Computed values

* AlGa5N6 in #146, +0.5% uniaxial strain parallel to [0001]: PBEsol volume per atom 11.3 Å^3/atom
* rock salt tin monotelluride: PBE volume per atom 33.5 Å^3/atom; vs measured: volume 31.11 Å³/atom (diffraction)